DFT results

| Formula | Symmetry | Functional | Remark | Calculated energy band gap [eV] | measured |
|---|---|---|---|---|---|
| Mg3CdTe4 | I-42m | DD-r2SCANH with spin-orbit coupling | - | 3.21 | Mg3CdTe4 (alloy, F-43m): band gap = 2.8 eV (film) |
| trigonal HgBaNa2Te2 | P-3m1 | r2SCAN+rVV10 | - | 1.53 | - |
| orthorhombic ordered W0.5Mo0.5SeS | Cmc2_1 | HSE06+D3 | - | 1.69 | W0.5Mo0.5SeS (alloy, P63/mmc): optical gap = 1.74 eV (nanostructure, UV-Vis absorbance) |
| vacancy-ordered double perovskite caesium hafnium iodide | - | HSE06+D3 | - | 2.97 | - |
| triclinic SnZr2Zn11Ba12S28 | P1 | HSEsol | - | 1.79 | - |
| triclinic Hf15CaO31 | P1 | HSE06 | - | 5.06 | - |
| YTa3N6 | P21/m | r²SCAN | - | 0.84 | - |
| cubic Cu4PdY | F-43m | r²SCAN | - | 0.00 | - |
| rhombohedral ordered CoGaSn0.5Ge0.5 | R3m | PBEsol | - | 0.00 | - |
| hexagonal RuLa5Ge3 | P6_3/mcm | r²SCAN | - | 0.00 | - |
| Li4GeSiO6 | Pmn21 | HSE06 | - | 6.24 | - |
| orthorhombic TaAuO4 | Cmmm | r²SCAN | - | 1.25 | - |
| tetragonal Hf2GeO6 | I4_1/a | HSE06 | - | 6.18 | - |
| monoclinic Nb2Nd4Na2K2O13 | C2/c | HSE06 | 4f levels left out | 5.49 | - |
| tetragonal SnGeSiO6 | P4_2nm | HSE06 | - | 4.13 | - |
| BiBO3 | P213 | HSE06 with spin-orbit coupling | - | 3.95 | - |